Calculated properties

AgAlSe2 (Ama2, No. 40), on the lattice of AgGaSe2 / GGA-PBEsol / calculated VBM–CBM gap 0.0 eV; vs experimental value: unstrained AgAlSe2 (I-42d): band gap 2.55 eV